{"formula": "α-manganese(II) molybdate", "case": "pH: 7", "xc": "a Pourbaix diagram (r²SCAN+U, with tabulated energies of ions and oxides)", "Gibbs free energy relative to the stable Pourbaix phases at 0.8 V and pH 7 [eV per atom]": 0.09, "dissolved plus gaseous atom fraction on an O- and H-free basis (pH = 7, E = 0.8 V) [%]": 100, "volume of O-bearing solid corrosion products normalized to the volume of material consumed (pH 7, 0.8 V)": 0.0}